Calculated properties

Formula & Symmetry & System & Functional & Calculated bandgap energy [eV] & lab value \\
\hline
β-GaAlO3 & C2/m & +3% uniaxial strain along [010] & PW91 & 2.98 & GaAlO3 (alloy, R-3c): band gap 6.45 eV (film, XPS energy-loss onset) \\
HfSiO4 & P21/c & - & HSE06@PBE & 5.03 & HfSiO4 (amorphous): band gap 6.0 eV \\
hexagonal CoSe & P6_3/mmc & at 3 GPa & PBE+SOC & 0.00 & - \\
Li4GeO4 & Cmcm & - & PBEsol+U & 4.21 & - \\
ScAlO3 & C2/m & +1.5% biaxial strain in the (001) plane & vdW-DF2 & 4.15 & - \\
orthorhombic Na2PtO2 & Immm & +1.5% uniaxial strain along [001] & PBEsol & 1.44 & - \\
orthorhombic Ca6As2Cl3Br3 & Pmmm & -4.5% biaxial strain in the (001) plane & HSE06 & 2.24 & - \\
rhombohedral ordered Mg0.5Cd0.5Te & R3m & - & GW (G0W0@PBE) & 2.27 & - \\
monoclinic Zr3Si3N8 & Pm & - & PBEsol & 1.89 & - \\
LiCu2 & P6/mmm & - & r2SCAN & 0.00 & - \\
ordered GaSe0.5S0.5 & - & free-standing 2D crystal, +2% biaxial strain in its plane & r2SCAN & 2.35 & - \\
hexagonal NbVN2 & P-6m2 & - & HSEsol & 0.00 & - \\
trigonal NbW3CN3 & P3m1 & on the lattice of VW3CN3 & LDA & 0.00 & - \\
O3-NaCoO2 & R-3m & at 20 GPa & SCAN & 2.44 & - \\
Sc4AlGaN6 & C2/m & +1.6% biaxial strain in the (001) plane & PBEsol0 & 2.38 & - \\
orthorhombic TaVCN & Pmm2 & - & rSCAN & 0.00 & - \\
monoclinic InAl2N3 & Cc & +0.75% biaxial strain in the (010) plane & PBE0@PBE & 3.83 & - \\
Li2Zn2PAs & R3m & +3.6% biaxial strain in the (0001) plane & PBE+D4 & 0.63 & - \\
orthorhombic LaLuO3 & Pnma & - & PBE & 4.52 & optical gap 5.6 eV (perovskite) \\
NbPtSe2Te2 & P2/m & at 2 GPa & LDA & 0.00 & - \\
monoclinic Hf2ZrS6 & C2/m & -3% biaxial strain in the (001) plane & revPBE & 0.53 & - \\
Hf2ZrGeS8 & Pmm2 & at 4.5 GPa & LAK & 0.00 & - \\
norsethite BaMgC2O6 & R-3m & started as R-3m & GW (G0W0@PBE) & 6.99 & - \\
monoclinic Fe2CoNiB4 & Pm & +3.6% shear strain between [100] and [010] & PBEsol & 0.00 & - \\